Simulation summary

| compound | space group | case | experiment | method | volume [Å³ per atom] |
|---|---|---|---|---|---|
| Hf4C3N | Pm-3m | +1.6% biaxial strain in the (001) plane | - | DFT-PBE | 12.6 |
| indium monosulfide (InS) | No. 160 | - | InS (Pnnm): volume 23.29 Å³/atom (diffraction) | MACE-MPA-0+D3(BJ) (machine-learned potential) | 27.0 |
| BaCaTi2O6 | P4/mmm | +1.6% uniaxial strain along [110] | - | DFT-PBE | 12.5 |
| As2Ga4InP3 | No. 160 | +1% biaxial strain in the (10-10) plane | - | GFN1-xTB (tight binding) | 23.7 |